compound  space group  case  theory  remark  computed bandgap energy [eV]  lab value
Fr2RbBiH2F4  No. 139  -  DFT-r2SCAN  -  2.58  -
Ga3B2As4Sb  R3m  -  DFT (LDA)  -  0.00  -
GaNbO4  No. 82  +1% [110] uniaxial strain  DD-RSH-CAM  -  9.43  -
rhombohedral LaFeO3  R-3c  -  DFT-HSE06  doubtful  1.93  -
NbRu2Ni  P4/mmm  -  HSE03  -  0.00  -
ZnInAlSe4  I-4  -  r2SCAN+rVV10  -  1.98  -
Si2CSn  No. 42  -  sX-LDA  -  0.00  -
Pt4AgTiCu4  No. 47  -  DFT-PBEsol  -  0.00  -
CsKNaSb  No. 164  -1.5% [11-20] uniaxial strain  DD-r2SCANH  -  1.40  -
MgSc2ZrN4  No. 121  -  DFT-HSE06  -  3.55  -
PdCuSc2  Fm-3m  -  sX-LDA  -  0.00  -
NbTaMo4  No. 65  +3% shear deformation between [100] and [001]  HISS  -  0.00  -
MnCo  No. 187  -  DFT-PBEsol  -  0.00  -
GaS  No. 166  -  HSE06+D3  -  2.58  GaS (3-layer polytype, R-3m): band gap = 2.55 eV (film, room-temperature photoluminescence)
V4Ta  R-3m  -  DFT (LDA)  -  0.00  -
Rb2BiSbO4  No. 5  -  RS-DDH+SOC  -  3.81  -
SrAg2SnSi  No. 107  -  DFT (LDA)  -  0.00  -
SiS2F5  C2/m  on the lattice of SiSe2F5  GAM  -  0.00  -
HfW  No. 11  lattice parameters set to TiW values  DFT-PBEsol  -  0.00  -
CdGaAsS  No. 160  biaxial ε_∥ = +1%, (0001) plane  DFT (LDA)  -  0.50  -
TiAuAl  F-43m  on the lattice of ZrAuAl  DFT-HSE06  -  0.94  -
BaIr  No. 194  -  LAK  -  0.00  -
SrPtZnAl2  No. 107  -  AM05+SOC  -  0.00  -
PbHg3S4  I-42m  -  DFT-PBEsol  -  0.99  -
KLiCu2Br4  I222  -  PBEsol+D3  -  1.72  -
ZnSe  R3m  -  DFT-HSE06  -  2.46  ZnSe (cubic, F-43m): band gap = 2.8 eV
HgZnCdSe3  No. 9  -  DFT-HSE06  -  1.10  -
Sc3Te2Se  No. 164  -1.5% [0001] uniaxial strain  DFT-r2SCAN  -  0.00  -
Mg3Hg2Te5  R3m  -  DFT (LDA)  -  0.48  -
Cd2HgTe3  No. 115  -  PBEsol+D3(BJ)  doubtful: the gap is so narrow that the bands may be crossed or inverted  0.08  -
BaCdOPo  No. 186  biaxial ε_∥ = +0.75%, (10-10) plane  DFT-r2SCAN  -  1.14  -
Sr2ZnSe2F2  P-4m2  on the lattice of Sr2ZnTe2F2  GW (G0W0 from r2SCAN)  -  3.01  -